| Compound | Symmetry | Case | experiment | Method | Remark | Result |
|---|---|---|---|---|---|---|
| CoLi3MnNiO6 | C2, No. 5 | - | - | PBE+D3 | the highest of several in any direction | zone-centre longitudinal optic mode frequency 630 cm-1 |
| defect chalcopyrite HgIn2Te4 | - | - | - | vdW-DF3-opt2 | - | formation energy from the elements -0.24 eV/atom |
| normal spinel Al2MgO4 | - | - | - | r2SCANh | the highest polar mode's | long-wavelength transverse optical (TO) phonon frequency 683 cm-1 |
| Ge3Ti5 | P63/mcm, No. 193 | - | - | r2SCAN0 | - | net spin moment 0.14 μB per atom |
| V5Si3 | I4/mcm | - | - | HSE06+D3 | - | V spin moment 0.00 Bohr magnetons |
| θ-CuAl2 | I4/mcm | - | bulk modulus 113.4 GPa (4.2 K, ultrasonic pulse-echo) | vdW-DF2 | - | bulk modulus B 75 GPa |
| rhombohedral Br6Cs4Pb | - | using the r2SCAN-rVV10 relaxed structure | optical gap 3.6 eV (powder, 295 K, diffuse reflectance) | HSE06 with spin-orbit coupling | - | calculated min. direct gap 3.95 eV |
| bcc Na | - | - | C44 4.2 GPa (cubic, single crystal, 298 K, adiabatic) | DFT (r2SCAN) | - | c33 8.8 GPa; c44 6.4 GPa; c66 6.4 GPa |
| zinc-blende GaAs | F-43m | - | electronic permittivity 10.86 (cubic) | DFT-PBEsol | - | clamped-ion dielectric permittivity ε(∞) 14.3 |
| CsOH | Cmc21 | - | - | MACE-MPA-0 (a learned potential that was trained on PBE), at its own relaxed structure and not DFT's | - | V/N 20.4 Å³ per atom |
| Gd5Si3 | P63/mcm, No. 193 | - | - | DFT-PBE | - | net spin moment 4.67 μB per atom |
| CdCr2S4 thiospinel | - | - | volume 19.05 Å³/atom (diffraction) | vdW-DF2 | - | V/N 21.1 Å³ per atom |
| NaCl-type PYb | - | - | - | r2SCAN+D4 | - | formation energy from the elements -1.47 eV/atom |
| BaCuFS | P4/nmm, No. 129 | - | a = 4.123, c = 9.033 Å | r2SCAN+D3 | - | cell length a 4.067 Å; c lattice constant 9.026 Å |
| PrFe4P12 | Im-3 | - | - | vdW-DF3-opt2 | - | formation energy from the elements -0.68 eV/atom |
| TbVO4 | I41/amd | - | bulk modulus 122 GPa (zircon, powder, 300 K, high-pressure synchrotron XRD) | revPBE | - | bulk modulus B 117 GPa |
| AlB2-type B2Lu | - | - | volume 11.26 Å³/atom (diffraction) | DFT-PBEsol | - | V/N 10.9 Å³ per atom |
| Cs2Hg6S7 | P42nm, No. 102 | - | volume 27.62 Å³/atom (215 K, diffraction) | SCAN | - | V/N 27.7 Å³ per atom |
| B2 HfRu | Pm-3m, No. 221 | - | volume 16.77 Å³/atom (diffraction) | rVV10 | - | V/N 17.4 Å³ per atom |
| half-Heusler CoSbTi | - | - | - | r2SCAN+rVV10 | - | formation energy from the elements -0.67 eV/atom |
| stannite Cu2GeSe4Zn | - | - | volume 21.73 Å³/atom (diffraction) | rev-vdW-DF2 | - | V/N 22.2 Å³ per atom |
| alpha-B3BiO6 | C2, No. 5 | - | volume 11.13 Å³/atom (diffraction) | r2SCAN+D3 | - | V/N 11.0 Å³ per atom |
| chalcopyrite-type P2SiZn | - | - | refractive index 3.06 (at 900 nm, in the basal plane, 300 K), size of the birefringence 0.007 (at 2066 nm, 300 K) | PBE0 | of the electrons alone, at long wavelengths | RI 2.95; birefringence δ 0.00546 |
| O6Ta2Zn | P42/mnm, No. 136 | - | - | r2SCANh | of the electrons alone, at long wavelengths | RI 2.19; birefringence δ 0.0795 |
| D022 Ni3V | - | - | - | revPBE+D3 | - | V spin moment 0.00 Bohr magnetons; Ni spin moment 0.00 Bohr magnetons |
| Bi7F11O5 | C2, No. 5 | - | band gap 4.05 eV (UV-vis diffuse reflectance) | vdW-DF3-opt2 | - | calculated min. direct gap 3.93 eV |
| skutterudite CoSb3 | - | - | shear modulus 61 GPa (skutterudite, 298 K, 99% dense), Young's modulus 148 GPa (skutterudite, 298 K, 99% dense) | DFT (r2SCAN) | - | effective isotropic shear modulus μ 65.8 GPa; isotropic Young's modulus 159 GPa; c12 37.6 GPa; c13 37.6 GPa; c44 57.1 GPa; c66 57.1 GPa |
| stannite-type CdCu2Se4Sn | - | - | a = 5.826 Å (tetragonal) | hybrid DFT (HSE06) | - | cell length a 5.879 Å; c lattice constant 11.499 Å |
| Cs2Ge3Se8Zn | P212121, No. 19 | - | volume 30.14 Å³/atom (293 K, diffraction) | DFT (r2SCAN) | - | V/N 31.8 Å³ per atom |
| LaPO4 | P21/c | - | volume 12.66 Å³/atom (diffraction) | r2SCAN0 | - | V/N 12.7 Å³ per atom |
| O11Pb2Se2V2 | P-1, No. 2 | structure from r2SCAN relaxation | O11Pb2Se2V2 (triclinic): band gap 2.39 eV | LC-ωPBE | - | calculated energy gap 8.88 eV |
| rock-salt FNa | Fm-3m, No. 225 | - | bulk modulus 48.53 GPa (NaCl structure, 298 K, from single-crystal elastic constants) | revPBE+D3 | - | bulk modulus B 46 GPa |